First-principles data

formula  symmetry  system  functional  result  experimental value
Ba2CoS2Br2  I4/mmm  (110)-layered antiferromagnetic order  GGA-PBE  density 4.712 g/cm³; mean distance to the nearest neighbour 2.821 Å  -
rhombohedral BaTiO3  R3m  +1.6% biaxial strain in the (10-10) plane  CHGNet 0.3.0+D3(BJ) (machine-learned potential)  volume 13 Å³/atom  unstrained BaTiO3 (R3m): volume = 12.84 Å³/atom (diffraction)